DFT-PBE run on tetragonal Sr2ZrSnO6 [#127] finished: unit cell dimension a = 5.791 angstrom, c lattice constant = 8.317 angstrom, crystallographic density D_x = 5.729 g cm⁻³, average nearest-neighbor distance = 2.191 angstrom, average nearest-neighbor distance around Sn (CN = 6) = 2.087 angstrom
DFT-PBE run on rhombohedral CdSnSb2 [#160], In_Sn, 1 in 7 finished: unit cell dimension a = 4.681 angstrom, c lattice constant = 22.89 angstrom, average of the 4 shortest interatomic distances from the doping site = 2.922 angstrom, volume change per atom = -0.363 %
DFT-PBE run on rhombohedral Cu2Al3 [#166] finished: unit cell dimension a = 2.834 angstrom, c lattice constant = 31.01 angstrom
DFT-PBE run on trigonal Ga3AsSb2 [#156] finished: unit cell dimension a = 4.292 angstrom, c lattice constant = 10.50 angstrom
DFT-r2SCAN run on TiIrO4 [Cmmm], Al substituting for Ir, 1 in 4 finished: unit cell dimension a = 6.409 angstrom, unit-cell parameter b = 6.424 angstrom, c lattice constant = 3.018 angstrom, average of the 6 shortest interatomic distances from the doping site = 1.914 angstrom, volume change per atom = -2.277 %
DFT-r2SCAN run on monoclinic Na2Zn2O3 [#14] finished: unit cell dimension a = 5.796 angstrom, unit-cell parameter b = 5.868 angstrom, c lattice constant = 5.937 angstrom
DFT-PBE run on CuAu-ordered GaP0.5As0.5, under +1% of biaxial strain in the (001) plane finished: unit cell dimension a = 4.017 angstrom, c lattice constant = 5.577 angstrom
DFT-r2SCAN run on Pb2TeS [R-3m] finished: unit cell dimension a = 4.423 angstrom, c lattice constant = 21.62 angstrom, crystallographic density D_x = 7.808 g cm⁻³, average nearest-neighbor distance = 3.076 angstrom, closest atom–atom distance = 3.023 angstrom
DFT-PBEsol run on Nb2Cr2CN [P4mm], F substituting for N, 1 in 4 finished: unit cell dimension a = 3.052 angstrom, c lattice constant = 7.250 angstrom, average of the 6 shortest interatomic distances from the doping site = 2.282 angstrom, volume change per atom = 1.361 %
DFT-r2SCAN run on calcite-type GaBO3 [#167], Sn_Ga, 1 in 8 finished: unit cell dimension a = 4.617 angstrom, c lattice constant = 14.51 angstrom, average of the 6 shortest interatomic distances from the doping site = 2.196 angstrom, volume change per atom = 4.211 %
DFT-PBE run on rhombohedral ordered InP0.5As0.5 [#160], Si_In (next to 1 As and 3 P), 1 in 14 finished: unit cell dimension a = 4.270 angstrom, average of the 4 shortest interatomic distances from the doping site = 2.369 angstrom
DFT-r2SCAN run on TiPtSi [Pnma], As substituting for Si, 25% As finished: unit cell dimension a = 6.386 angstrom, unit-cell parameter b = 3.819 angstrom, c lattice constant = 7.401 angstrom, average of the 9 shortest interatomic distances from the doping site = 2.639 angstrom, volume change per atom = 1.800 %
DFT-PBEsol run on orthorhombic PdNi3 [#59] finished: unit cell dimension a = 4.143 angstrom, unit-cell parameter b = 5.057 angstrom, c lattice constant = 4.406 angstrom, crystallographic density D_x = 10.16 g cm⁻³, average nearest-neighbor distance = 2.471 angstrom, closest atom–atom distance = 2.452 angstrom
DFT-PBEsol run on rhombohedral Zr4CN3 [#166], O_N (site 2 of 2), 16.7% O finished: unit cell dimension a = 3.245 angstrom, c lattice constant = 31.66 angstrom, average of the 6 shortest interatomic distances from the doping site = 2.309 angstrom, volume change per atom = -0.039 %
DFT-r2SCAN run on trigonal MgCd5Se6 [#156] finished: unit cell dimension a = 4.321 angstrom, c lattice constant = 21.11 angstrom
rev-vdW-DF2 run on trigonal PtGeSb2Te5 [#156] finished: unit cell dimension a = 4.161 angstrom, c lattice constant = 16.91 angstrom
DFT-PBE run on MgPtHgSi [P63mc], Ag substituting for Hg, 1 in 8 finished: unit cell dimension a = 4.314 angstrom, c lattice constant = 8.970 angstrom, average of the 11 shortest interatomic distances from the doping site = 2.871 angstrom, volume change per atom = -1.063 %
DFT-PBEsol run on monoclinic Ti3TaSi8 [#8], Zr_Ti (site 1 of 2), 1 in 6 finished: unit cell dimension a = 7.074 angstrom, unit-cell parameter b = 7.165 angstrom, c lattice constant = 7.027 angstrom, average of the 10 shortest interatomic distances from the doping site = 2.730 angstrom, volume change per atom = 1.977 %
DFT-PBEsol run on hexagonal Tl2VCS [#187] finished: unit cell dimension a = 3.465 angstrom, c lattice constant = 9.315 angstrom, crystallographic density D_x = 8.634 g cm⁻³, average nearest-neighbor distance = 2.451 angstrom, closest atom–atom distance = 2.001 angstrom
DFT-PBEsol run on SnSO4, atomically thin sheet finished: unit cell dimension a = 5.398 angstrom, unit-cell parameter b = 7.633 angstrom, average nearest-neighbor distance = 1.600 angstrom, thickness between the outermost atoms = 4.834 angstrom, average nearest-neighbor distance around S (CN = 4) = 1.494 angstrom
PBE+D3(BJ) run on orthorhombic SbI4 [#74], Ge_Sb, 1 in 6 finished: unit cell dimension a = 8.450 angstrom, unit-cell parameter b = 8.398 angstrom, c lattice constant = 10.80 angstrom, average of the 6 shortest interatomic distances from the doping site = 2.959 angstrom, volume change per atom = -0.527 %
DFT-PBE run on TaW2N3 [P-6m2] finished: unit cell dimension a = 2.903 angstrom, c lattice constant = 8.685 angstrom
DFT (LDA) run on tetragonal HgBa2CuO4 [#123], Ag_Cu, 1 in 4 finished: unit cell dimension a = 3.862 angstrom, c lattice constant = 9.356 angstrom, average of the 4 shortest interatomic distances from the doping site = 2.035 angstrom, volume change per atom = 2.508 %
r2SCAN+D3(BJ) run on trigonal YBr [#164], La_Y, 12.5% La (remark: doubtful: the cells may differ in a second way, such as a distortion that only some of them made, so their differences needn't come from the stated change) finished: unit cell dimension a = 3.788 angstrom, average of the 3 shortest interatomic distances from the doping site = 3.071 angstrom, volume change per atom = 1.858 %
DFT-PBEsol run on MnP-type PdSi [#62] finished: unit cell dimension a = 5.578 angstrom, unit-cell parameter b = 3.416 angstrom, c lattice constant = 6.105 angstrom [experimental value: a = 5.599, b = 3.381, c = 6.133 Å (diffraction, on the paper's own axes)]
DFT-PBE run on trigonal AlWRu [#156] finished: unit cell dimension a = 2.826 angstrom, c lattice constant = 6.525 angstrom, crystallographic density D_x = 11.48 g cm⁻³, average nearest-neighbor distance = 2.665 angstrom, closest atom–atom distance = 2.662 angstrom
DFT-PBEsol run on tetragonal ordered SrHf0.5Zr0.5O3 [#87], N_O (6-fold site), 1 in 24 finished: unit cell dimension a = 5.725 angstrom, c lattice constant = 8.340 angstrom, average of the 2 shortest interatomic distances from the doping site = 2.118 angstrom, volume change per atom = 0.488 %
PBE+D3(BJ) run on BiSbTe3 [P2/m] finished: unit cell dimension a = 7.509 angstrom, unit-cell parameter b = 4.325 angstrom, c lattice constant = 10.36 angstrom, conventional unit cell angle β = 104.0 °
DFT-PBE run on tetragonal CoNiAl2 [#123] finished: unit cell dimension a = 4.052 angstrom, c lattice constant = 2.902 angstrom
PBE+D3(BJ) run on monoclinic WSSe [#8], As_Se (site 4 of 4), 12.5% As finished: unit cell dimension a = 25.44 angstrom, unit-cell parameter b = 3.217 angstrom, c lattice constant = 5.565 angstrom, average of the 3 shortest interatomic distances from the doping site = 2.553 angstrom, volume change per atom = -0.469 %
DFT-PBE run on NaYF4 [R-3m] finished: unit cell dimension a = 3.949 angstrom, c lattice constant = 19.16 angstrom
DFT-PBE run on lanarkite-type Pb2MoO5 finished: unit cell dimension a = 14.38 angstrom, unit-cell parameter b = 5.940 angstrom, c lattice constant = 7.511 angstrom, crystallographic density D_x = 6.593 g cm⁻³, average nearest-neighbor distance = 1.992 angstrom, conventional unit cell angle β = 112.0 ° [experimental value: a = 14.217, b = 5.787, c = 7.329 Å (powder X-ray diffraction, on the paper's own axes), density 7.1 g/cm³ (single crystal)]